Q: What does PBE give for WCr3N4 (tungsten chromium nitride) (space group No. 187) (-2.4% (11-20) biaxial strain) (remark: doubtful)?
A: The volume is 8.5 Å3/atom.

Q: What does MACE-MPA-0 (machine-learned potential) give for LiAsO3 (space group R-3c)?
A: The volume is 11.7 Å3/atom.
Measurements on LiAsO3 (R-3) find a volume of 9.48 Å³/atom (diffraction).

Q: What does WC give for intermetallic Ni3Sn2Bi2 (space group No. 12) (+4.5% (001) biaxial strain) (remark: doubtful: this method may have relaxed the cell to another structure than the given one)?
A: The volume is 20.8 Å3/atom.

Q: What does LAK give for PbHgSe2 (lead mercury selenide) (space group No. 166) (at a pressure of 6 GPa)?
A: The volume is 25.8 Å3/atom.

Q: What does LDA give for GeSi5C6 (space group P31m) (+1% biaxial strain in the (10-10) plane)?
A: The volume is 10.5 Å3/atom.

Task: estimate the LDA result for VTiCN (space group No. 123) (-1% [001] uniaxial strain).
Answer: volume 8.8 Å3/atom

Task: estimate the MACE-MPA-0+D3(BJ) (machine-learned potential) result for CdZn5S4Se2 (space group No. 156) (+0.8% [1-100] uniaxial strain).
Answer: volume 21.5 Å3/atom

Task: estimate the PET-OMat-S (machine-learned potential) result for Pt5PdGe2Si (space group No. 38).
Answer: volume 15.5 Å3/atom

Task: estimate the PET-OMat-S (machine-learned potential) result for CsYV2O6 (cesium yttrium vanadium oxide) (space group No. 123).
Answer: volume 12.3 Å3/atom

Q: What does SevenNet-0 (machine-learned potential) give for intermetallic Fe2Co2PtNi3 (space group No. 25) (-2.4% [100] uniaxial strain)?
A: The volume is 11.7 Å3/atom.

Task: estimate the PBEsol result for CoHgAsBr (space group No. 156).
Answer: volume 21.7 Å3/atom

Q: What does optB88-vdW give for WSeTe (space group P63mc) (+2% uniaxial strain along [11-20])?
A: The volume is 24.4 Å3/atom.

Q: What does r2SCAN give for W2Si3C5 (space group I-4m2)?
A: The volume is 11.4 Å3/atom.

Q: What does GFN1-xTB (tight binding) give for NbWMo2Se8 (niobium tungsten molybdenum selenide) (space group No. 187) (+0.75% [1-100] uniaxial strain) (remark: doubtful: it relaxed to a cell whose proportions differ from the given one's by over 8%)?
A: The volume is 19.1 Å3/atom.

Task: estimate the PBE result for Sc4BN5 (space group No. 166).
Answer: volume 10.3 Å3/atom

Task: estimate the r2SCAN result for NiPtGeSi (space group No. 31).
Answer: volume 14.3 Å3/atom

Task: estimate the PET-MAD-S 1.6 (machine-learned potential) result for ordered PbS0.25Se0.75 (space group No. 74).
Answer: volume 28.9 Å3/atom

Task: estimate the PBEsol result for intermetallic Zr2Ag (space group No. 139) (at a pressure of 1.5 GPa).
Answer: volume 20.3 Å3/atom
Measurements on Zr2Ag (I4/mmm) at ambient pressure find a volume of 21.08 Å³/atom (diffraction).

Task: estimate the SevenNet-0 (machine-learned potential) result for LaBiAl2O6 (space group I-42m) (-1.5% uniaxial strain along [001]).
Answer: volume 11.0 Å3/atom

Task: estimate the PET-OMAD-S (machine-learned potential) result for MgCo6Ge6 (magnesium cobalt germanide) (space group No. 191).
Answer: volume 12.7 Å3/atom
Experiment gives MgCo6Ge6 (P6/mmm) a volume of 13.27 Å³/atom (diffraction).

Task: estimate the r2SCAN+D4 result for Bi2S3 (bismuth(III) sulfide) (space group No. 166) (+0.75% (0001) biaxial strain).
Answer: volume 26.5 Å3/atom
As measured, unstrained Bi2S3 (Pnma) has a volume of 25.36 Å³/atom (diffraction).

Task: estimate the PBE+D3 result for stishovite (silicon dioxide) (space group No. 136).
Answer: volume 8.0 Å3/atom
When it is measured, the volume is 7.77 Å³/atom (300 K, diffraction).

Task: estimate the r2SCAN result for Pb2TiMoO6 (lead titanium molybdenum oxide) (space group No. 87).
Answer: volume 12.5 Å3/atom

Task: estimate the MACE-MPA-0 (machine-learned potential) result for intermetallic Fe3PtPd4 (space group No. 123).
Answer: volume 14.5 Å3/atom

Q: What does PBE give for InGa3Al2N6 (indium gallium aluminum nitride) (space group No. 115) (-0.75% (110) biaxial strain)?
A: The volume is 11.9 Å3/atom.

Q: What does PBE give for TaNi2 (space group I4/mmm) (+0.75% biaxial strain in the (100) plane)?
A: The volume is 13.3 Å3/atom.
Measurements on unstrained TaNi2 (I4/mmm) find a volume of 13.23 Å³/atom (diffraction).

Task: estimate the PET-OMAD-S (machine-learned potential) result for ordered PtGe0.125Si0.875 (space group No. 8) (+0.5% (010) biaxial strain).
Answer: volume 15.1 Å3/atom

Q: What does GFN1-xTB (tight binding) give for HfV4C3 (space group P63/mmc) (remark: doubtful: it relaxed to a cell whose proportions differ from the given one's by over 8%)?
A: The volume is 10.8 Å3/atom.

Task: estimate the PBE result for Al (space group Ia-3) (at 2.5 GPa).
Answer: volume 22.5 Å3/atom
Experimentally, Al (Fm-3m) at ambient pressure has a volume of 16.41 Å³/atom (diffraction).

Q: What does PET-OMAD-S (machine-learned potential) give for Ti2VTa2C5 (titanium vanadium tantalum carbide) (space group No. 166) (+3% (0001) biaxial strain)?
A: The volume is 10.5 Å3/atom.

Task: estimate the PBEsol result for In2O3 (indium(III) oxide) (space group No. 12).
Answer: volume 13.2 Å3/atom
In the lab, In2O3 (R-3c) shows a volume of 12.61 Å³/atom (diffraction).

Q: What does PBE+D3(BJ) give for ordered W0.5Mo0.5S0.5Se1.5 (space group No. 156)?
A: The volume is 19.2 Å3/atom.